Simulation summary

At the PBE+D3(BJ) level, trigonal Ga4 S1 Se2 Te1 (P3m1, no. 156) (under biaxial strain of +3% in the (0001) plane) shows an a of 3.934 angstrom, a unit cell dimension c of 15.51 angstrom, a D_calc of 4.766 g cm⁻³, a mean nearest-neighbour (NN) spacing of 2.496 angstrom, a shortest S–neighbor distance in the first coordination shell of 2.453 angstrom and a maximum first-shell S–neighbour separation r_max of 2.453 angstrom.
At the GGA-PBE level, orthorhombic Ba3 O9 Sn1 Ti2 (Amm2, no. 38) shows an a of 4.081 angstrom, a lattice parameter b of 17.29 angstrom, a unit cell dimension c of 5.768 angstrom, a D_calc of 6.286 g cm⁻³ and a mean nearest-neighbour (NN) spacing of 2.151 angstrom.
According to GGA-PBEsol, rhombohedral As1 Li2 O12 Sb1 Sr6 (R-3, no. 148) (under biaxial strain of +1.6% in the (11-20) plane) (remark: doubtful) has a hole eff. mass (directional harmonic avg.) of 2.145 m₀.
At the PET-MAD-S 1.6 (machine-learned potential) level, trigonal Pb5 Si2 Sn1 (P3m1, no. 156) (at 1.5 GPa) shows an average volume per atom of 33.7 Å³ per atom.
At the HSE06@PBE level, monoclinic N4 Pb1 Si2 (P2_1/m, no. 11) shows a calculated smallest valence-to-conduction band gap at the same k-point of 2.280 eV.
According to GGA-PBE, orthorhombic ordered W0.5Mo0.5Se3 (Amm2, no. 38) (remark: doubtful: it includes the strain energy of another functional's geometry) has an E_form of -0.01 eV per atom.
According to GGA-PBEsol, double perovskite Cs2CuBiBr6 has a hole eff. mass (directional harmonic avg.) of 0.376 m₀.
According to MACE-MPA-0 (machine-learned potential), tetragonal Ba2 O6 Ti1 Zr1 (P4/mmm, no. 123) (under biaxial strain of -1.2% in the (001) plane) has an average volume per atom of 14.0 Å³ per atom.
According to RPBE, rhombohedral Cd1 In1 (R-3m, no. 166) (remark: doubtful: it includes the strain energy of another functional's geometry) has a structural energy difference relative to the Cmmm form of -3.34 meV per atom.
According to PBE+D3(BJ), Zn2NCl (P3m1) (+3% biaxial strain in the (0001) plane) has an a of 3.547 angstrom, a unit cell dimension c of 6.367 angstrom, a D_calc of 4.314 g cm⁻³, a mean nearest-neighbour (NN) spacing of 2.075 angstrom, a shortest Cl–neighbor distance in the first coordination shell of 2.467 angstrom and a maximum first-shell Cl–neighbour separation r_max of 2.467 angstrom.
According to GGA-PBE, NbCu (P-6m2) has a lowest Γ-point phonon frequency excluding acoustic modes (imaginary reported as negative) of 115.5 1/cm.
According to HSE06@PBE, cubic zirconia has a calculated Eg of 5.41 eV. As measured, it has a band gap of 5.8 eV (cubic fluorite, indirect).
According to GGA-PBEsol, orthorhombic ordered Sc0.6Al0.4N (Immm, no. 71) (under biaxial strain of -1% in the (001) plane) has a maximum first-shell N–neighbour separation r_max of 2.243 angstrom and an out-of-plane strain normal to (001) of 0.451 %.
At the r2SCAN+D3(BJ) level, cristobalite-type boron phosphate shows an average volume per atom of 10.3 Å³ per atom. As measured, BPO4 (I-4) has a volume of 10.38 Å³/atom (diffraction).
At the r²SCAN level, monoclinic As1 Nb3 P2 (Cm, no. 8) (Cm-type order, 25% pairs of dissimilar atoms) (remark: doubtful: it includes the strain energy of another functional's geometry) shows an E_form of -0.96 eV per atom.
At the HSE level, trigonal As2 Ga2 In1 P1 (P3m1, no. 156) (ε = +3% along [11-20], all other strain components zero) (remark: doubtful: the step to a band edge, which was taken from another method's bands, may not hold here) shows a calculated Eg of 0.21 eV.